How well do first-principles methods describe α-PrB3O6?

Volume: calculated: r2SCAN+rVV10 10.21 Å³/atom; DFT-r2SCAN 10.32 Å³/atom | lab: 10.23 Å³/atom (diffraction)